First-principles data

Task: estimate the r2SCAN+rVV10 result for P3N3Br3F3 (Cmc21).
Answer: atomic volume 19.7 Å³ per atom
Experimentally, P3N3Br3F3 (Cmc21) has a volume of 21.12 Å³/atom (diffraction).